Q: What does DFT-PBEsol give for Ni3PdZr2HfSb4 [Pm, monoclinic]?
A: The V/N is 18.8 Å^3/atom.

Task: estimate the DFT (LDA) result for AlFeGe [I4mm, tetragonal].
Answer: V/N 12.4 Å^3/atom

Task: estimate the hybrid DFT (HSE06) result for BaSrGeS4 [P21/m] (-0.8% uniaxial strain along [100]).
Answer: V/N 26.8 Å^3/atom

Q: What does PET-OMat-S (machine-learned potential) give for MgSr4S5 [I4/mmm, tetragonal]?
A: The V/N is 26.2 Å^3/atom.

Task: estimate the DFT-PBEsol result for MnGa4CuSe8 [R3m, rhombohedral] (+4.5% biaxial strain in the (0001) plane).
Answer: V/N 22.2 Å^3/atom

Task: estimate the DFT-PBEsol result for Ga2CoFe5 [Pbam, orthorhombic].
Answer: V/N 11.6 Å^3/atom

Task: estimate the MACE-MPA-0+D3(BJ) (machine-learned potential) result for InGa3Al4Se8 [P3m1].
Answer: V/N 25.2 Å^3/atom

Task: estimate the CHGNet 0.3.0 (machine-learned potential) result for AlIn2VO6 [R3, rhombohedral].
Answer: V/N 11.2 Å^3/atom

Task: estimate the MACE-MPA-0 (machine-learned potential) result for WZn2O4 [C2/c, monoclinic].
Answer: V/N 14.4 Å^3/atom

Q: What does DFT-PBEsol give for SrSbAsO6 [P-31m, trigonal]?
A: The V/N is 13.6 Å^3/atom.

Q: What does DFT-PBEsol give for Ga2In2PAs3 [Cc, monoclinic] (P1 order with 58% unlike pairs)?
A: The V/N is 24.7 Å^3/atom.

Q: What does optB88-vdW give for NiAuAgSn2 [P3m1]?
A: The V/N is 20.0 Å^3/atom.

Task: estimate the hybrid DFT (HSE06) result for Ag2Cs3I [P4/mmm, tetragonal] (+3% uniaxial strain along [100]).
Answer: V/N 49.9 Å^3/atom

Task: estimate the MACE-MPA-0 (machine-learned potential) result for Rh3CuAl2 [P3m1].
Answer: V/N 13.9 Å^3/atom

Q: What does rigid-ion Morse (force field) give for Ca2Ti2SnO8 [C2/m]?
A: The V/N is 13.1 Å^3/atom.

Q: What does hybrid DFT (HSE06) give for rhombohedral AlLaO3?
A: The V/N is 10.8 Å^3/atom.
As measured, it has a volume of 10.85 Å³/atom (diffraction).